formula; symmetry; theory; room-temperature resistivity [μΩ cm]; measured
cubic Hf₂TcPd; #225; DFT (PBEsol); 13.7; -
cubic Li₂PtGa; #216; DFT (r2SCAN); 8.7; -
tetragonal Sr₂PtH₄; #139; DFT (r2SCAN); 36.6; -
half-Heusler ZrRuSb; -; DFT (r2SCAN); 62.8; -
tetragonal SrPd₂As₂; #139; DFT (r2SCAN); 30.0; resistivity = 20 μΩ cm (in the basal plane, 300 K, four-probe ac)
orthorhombic LaNiAl₄; #63; DFT (r2SCAN); 24.4; -
LuH; P-3m1; DFT (PBEsol); 20.4; -
orthorhombic RhZn₂; #63; DFT (PBEsol); 7.0; -